Calculated properties

crystal	space group	system	theory	remark	result	lab value
zinc-blende SiGe	F-43m	+3.6% uniaxial strain along [001]	GFN1-xTB (tight binding)	-	cell volume per atom 23.4 Å³/atom	-
TaLaTe4	Cmc21	-	r²SCAN	-	heat of formation -0.78 eV atom⁻¹	-
Sc2LaH3At6	Cm	-	DD-RSH-CAM	-	calculated band gap 3.05 eV	-
WN2	Fd-3m	-	LDA	without LO-TO splitting	highest-frequency Γ mode without LO–TO splitting 1245 cm^-1	-
Zn6AuPd2	P-62m	-	HSEsol+SOC	-	calculated band gap 0.00 eV	-
In5AgS8	P-42m	-	PBEsol	-	electron effective mass m* 0.15 m_e	In5AgS8 (alloy, Fd-3m): electron mass = 0.2 m_e (fit to temperature-dependent Hall data)
V2WC2	R-3m	-	vdW-DF3-opt1	-	heat of formation -0.31 eV atom⁻¹	-
NbKO3	Amm2	+1.2% biaxial strain in the (001) plane	MACE-MPA-0 (machine-learned potential)	-	cell volume per atom 14.0 Å³/atom	unstrained NbKO3 (Amm2): volume = 12.94 Å³/atom (diffraction)
Al6GaSb7	R3m	-	HSE06	-	electron effective mass m* 0.11 m_e	-
GaCdSbTe	R3m	-	r²SCAN	-	lowest optical phonon frequency at Γ (imaginary shown as negative) 35.69 cm^-1; lattice thermal conductivity (κxx + κyy + κzz)/3 at 300 K 7.550 W m⁻¹ K⁻¹; κph(300 K) perpendicular to the c axis 7.990 W m⁻¹ K⁻¹; c-axis κ_lat at 300 K 6.667 W m⁻¹ K⁻¹; average κL at 300 K (isotopically pure) 7.719 W m⁻¹ K⁻¹	-
In2GaBBi2Sb2	Pmm2	-	PBEsol	-	ΘD (elastic) 184.9 K	-
NbGaO4	I-4	-	PBEsol	doubtful	bulk modulus K 58 GPa	-
CdLiKS2	P3m1	-	PBEsol on HSE06 bands + spin-orbit coupling	-	orientation-averaged electron mobility at 300 K 126.9 cm²/Vs; ab-plane electron mobility μe at T = 300 K 141.8 cm²/Vs; μe along c at 300 K 97.12 cm²/Vs	-
CuTiB	Cmcm	-	optB88-vdW	-	cell volume per atom 11.0 Å³/atom	-
Zn2Cd2Mg2Se5S	C2	-	HSE06	-	calculated band gap 2.38 eV	-
Sr5Mg	P4/mmm	on the lattice of Ca5Mg	PBEsol	-	ρλ product along [001] 56.20 10⁻¹⁶ Ω m²	-
Pd2Mo	Immm	-	r²SCAN	-	DOS near EF (about ±0.2 eV) 0.651 states/eV per atom; average Fermi velocity 4.785 10⁵ m/s	-
GaAuMn	P63/mmc	-	rev-vdW-DF2+SOC	-	calculated band gap 0.00 eV	-
Zn4HfCd	P6/mmm	-	HSE06	-	DOS near EF (about ±0.2 eV) 0.251 states/eV per atom	-
OsNb2	P-3m1	-	HSE06	-	bulk modulus K 265 GPa	-
ScInRb2S4	P2/m	-	optPBE-vdW	-	heat of formation -1.46 eV atom⁻¹	-
Ti4ZrC4	I4/m	-	MACE-MPA-0 (machine-learned potential)	-	single-crystal elastic constant C44 134.2 GPa; Poisson's ratio νH in the Hill approximation 0.229; isotropic aggregate VP 8.876 km s⁻¹; transverse sound velocity vt of the polycrystalline aggregate 5.264 km s⁻¹; ΘD (elastic) 760.8 K	-
SnPt2Zr2Si	R3m	-	HLE17	-	harmonic mean of the directional hole effective masses 0.528 m_e	-
Pb3CdS3Se	R3m	-	r2SCAN+rVV10+SOC	-	harmonic mean of the directional hole effective masses 0.226 m_e	-